Simulation summary

Task: estimate the HSE06@PBE result for Pb2SSe in No. 166.
Answer: computed minimum direct band gap 0.718 eV
Experimentally, PbS0.5Se0.5 (alloy, Fm-3m) has a band gap of 0.33 eV (300 K).

Task: estimate the HSE06@PBE result for PbZrO3 in No. 38.
Answer: computed minimum direct band gap 3.958 eV

Q: What does GFN1-xTB (tight binding) give for GeSi5 in No. 156?
A: The computed minimum direct band gap is 1.128 eV.

Task: estimate the GW (G0W0 from LDA) result for SnSiO4 in No. 65 (ε_[100] = +1%, uniaxial).
Answer: computed minimum direct band gap 3.740 eV

Q: What does HSE06@PBE give for SiP2O7 in No. 176 (P63 before optimization)?
A: The computed minimum direct band gap is 8.130 eV.

Task: estimate the LDA result for Cu2O in No. 224 (+1.2% biaxial strain parallel to (111)).
Answer: computed minimum direct band gap 0.443 eV
As measured, unstrained Cu2O (Pn-3m) has a band gap of 2.0 eV (0 K).

Task: estimate the r²SCAN result for LuCuO2 in No. 166 (under 1.5 GPa).
Answer: computed minimum direct band gap 3.009 eV

Q: What does HSE06@PBE give for Na2HgO2 in No. 139 (+2.4% biaxial strain parallel to (001))?
A: The computed minimum direct band gap is 3.370 eV.